First-principles data

With PBE, we obtain for HfPtSi (F-43m) (uniaxial strain ε = +2% along [001]) a mass density of 11.65 g cm⁻³, a nearest-neighbor distance averaged over all atoms of 2.650 Å, a shortest Si–neighbor distance in the first coordination shell of 2.650 Å, a distance from silicon to the furthest atom in its first coordination sphere of 2.650 Å and a mean transverse normal strain of -0.720 %.
Experiment gives Co (Fm-3m) a saturation moment per atom of 1.7 μB (close-packed cubic). Calculations on cobalt (Fm-3m) with revTPSS yield a net magnetization of 1.66 Bohr magnetons per atom.
With PBE, we obtain for Ge7Pb (P3m1) (uniaxial strain ε = -2% along [0001]) a mean transverse normal strain of 0.437 %.
With PBE+D3(BJ), we obtain for a sheet of CaCdCl4 an electron affinity χ of 4.12 eV.
With r²SCAN+SOC, we obtain for ordered Hf0.75Ti0.25O2 (I-42m) a direction-averaged hole mass mh (harmonic mean) of 1.676 m0.
Measurements on O8P2Sr3 (R-3m) find a volume of 12.69 Å³/atom (diffraction). With MACE-MPA-0+D3(BJ) (machine-learned potential), we obtain for α-O8P2Sr3 an average volume per atom of 12.9 Å^3/atom.
Calculations on Bi2S6Sn (R3) (ε_biax = -1% in the (0001) plane) with PBE+D3(BJ) yield an average volume per atom of 24.9 Å^3/atom.
Calculations on C2NaO6Y (C2) (uniaxial strain ε = -0.8% along [100]) with PBE yield an average volume per atom of 12.4 Å^3/atom.
Calculations on CdIn4Se8Zn (C2) with PET-MAD-S 1.6 (machine-learned potential) yield an average volume per atom of 28.4 Å^3/atom.
With PBEsol, we obtain for ordered Hf0.25Ti0.75Si (Pm) (Pm ordered phase, 40% dissimilar pairs) a cell parameter a of 6.566 Å, a b-axis length of 3.654 Å, a unit-cell edge length c of 10.06 Å, a mass density of 5.976 g cm⁻³ and a nearest-neighbor distance averaged over all atoms of 2.491 Å.
With PET-OMat-S (machine-learned potential), we obtain for Ga5Al3N8 (Cm) (-2% uniaxial strain along [001]) an average volume per atom of 11.2 Å^3/atom.
Calculations on CuFe5Pt2 (Cmmm) with MACE-MPA-0 (machine-learned potential) yield a formation energy of -0.07 eV atom⁻¹.
With HSE06@PBE, we obtain for LiLa2RuO6 (P21/c) (remark: not the ground state) a theoretical energy band gap of 2.22 eV.
With PBEsol, we obtain for Si3TiVZr (Amm2) an average volume per atom of 15.1 Å^3/atom.
With rigid-ion Morse (force field), we obtain for zinc metasilicate (R32) (+2% biaxial strain in (0001), no Poisson relaxation) a strain-induced change in total energy of 11.01 meV atom⁻¹ and an average in-plane normal stress (+ tensile, − compressive) of 9.272 GPa.
Calculations on Al4SSeTe2 (P3m1) (ε_biax = +1.5% in the (0001) plane) with B3PW91 yield a theoretical min. direct gap of 2.171 eV.
Calculations on W4S4Se3Te (Pm) with LDA (remark: doubtful: it includes the strain energy of another functional's geometry) yield a formation energy of -0.75 eV atom⁻¹.
With PBE, we obtain for MgO8W2Zn (P2) a direction-averaged hole mass mh (harmonic mean) of 2.394 m0, a G_Hill of 53.47 GPa, a polycrystalline Young's modulus (Hill) of 141.8 GPa, an isotropic Poisson ratio (VRH) of 0.326 and a polycrystalline longitudinal elastic wave velocity vl of 5.391 km s⁻¹.
As measured, NbTe2 (C2/m) at ambient pressure has a volume of 26.20 Å³/atom (diffraction). With PBE+D3(BJ), we obtain for niobium ditelluride (R3m) (8 GPa) an average volume per atom of 22.5 Å^3/atom.
Calculations on M'-type yttrium tantalate with PBEsol yield a CBM effective mass of 1.66 m0.
With GFN1-xTB (tight binding), we obtain for Ti2TaVC4 (C2/m) a G_Hill of 177.9 GPa, a polycrystalline Young's modulus (Hill) of 430.2 GPa, an isotropic Poisson ratio (VRH) of 0.209, a polycrystalline longitudinal elastic wave velocity vl of 7.330 km s⁻¹, a polycrystalline shear wave velocity of 4.445 km s⁻¹ and a θD^el of 712.1 K.
With GFN1-xTB (tight binding), we obtain for Mo3ReS8 (P-6m2) (-3% uniaxial strain along [1-100]) (remark: doubtful: it relaxed to a cell whose proportions differ from the given one's by over 8%) an average volume per atom of 17.5 Å^3/atom.
With PBEsol, we obtain for Ga5N6Y (P-3m1) an average volume per atom of 10.2 Å^3/atom.
Calculations on Ag2CSr2Te (P-6m2) with PBEsol yield a formation energy of 0.03 eV atom⁻¹.